Simulation summary

| formula | space group | system | functional | remark | result | experimental value |
|---|---|---|---|---|---|---|
| Ti6CuGa2 | P-62m | (10-10) surface, 12.6 Å film | HSEsol | - | electron work function 4.09 eV | - |
| CeIrGe$_{3}$ | I4mm, no. 107 | - | DFT-PBEsol | - | largest single-site spin moment (m$_{max}$) 0.465 μB; density of electronic states g(E) within roughly 0.4 eV on either side of the Fermi level 1.977 states/eV per atom; spin polarization P close to the Fermi level 46.04 % | ordered moment = 0.62 μB (for Ce, 1.5 K, powder neutron diffraction) |
| Mo$_{3}$InS$_{3}$ | P6$_{3}$/m, no. 176 | Va$_\text{S}^{0}$ center, 28-atom supercell, referenced to the pure elements | DFT (r2SCAN) | - | formation energy 3.41 eV | - |
| CaY$_{3}$Zr$_{2}$N$_{6}$ | C2/m, no. 12 | (100)-oriented surface, 21.3 Å slab | r2SCAN+rVV10+SOC | - | theoretical bandgap energy 0.00 eV | - |
| In2AlSb3 | Pmmn | (100) surface, 10.0 Å film | DFT (LDA) | - | density of electronic states g(E) within roughly 0.2 eV on either side of the Fermi level 0.365 states/eV per atom | - |
| La$_{2}$ScTiO$_{6}$ | P2$_{1}$/c, no. 14 | (010)-oriented surface, 5.7 Å slab | HSEsol | doubtful: this k-mesh is coarse for a metal | E$_{vac}$ − E$_{VBM}$ 3.40 eV | - |
| WMo9Ge6 | C2 | V substituting for Mo (6-fold site), 1 in 18 | PET-OMat-S (machine-learned potential) | - | energy of substitution -0.64 eV | - |
| diaboleite (H$_{4}$Pb$_{2}$CuO$_{4}$Cl$_{2}$) | - | - | hybrid DFT (HSE06) | - | theoretical widest gap in the density of states around E$_{F}$ 3.345 eV; theoretical E$_{gap}$ (HOMO-LUMO) 3.345 eV; largest single-site spin moment (m$_{max}$) 0.744 μB | - |
| Ga$_{2}$B$_{4}$As$_{3}$Sb$_{3}$ | P3m1, no. 156 | Va$_\text{As}^{0}$ center (next to 1 B), cell size N$_{atoms}$ = 36 | rSCAN | - | largest single-site spin moment (m$_{max}$) 0.323 μB | - |
| Mg3La3PdAu2 | P-62m | (10-10) surface, 13.4 Å film | DFT (r2SCAN) | - | specific surface energy 1.07 J/m² | - |
| ordered Mg$_{0.4}$Zn$_{0.4}$Cd$_{0.2}$O | Imm2, no. 44 | - | DFT (LDA) | - | theoretical bandgap energy 1.14 eV | - |
| Ta$_{7}$Mo | I4/mmm, no. 139 | (100)-oriented surface, 9.2 Å slab | DFT-PBEsol | - | specific surface energy 2.65 J/m² | - |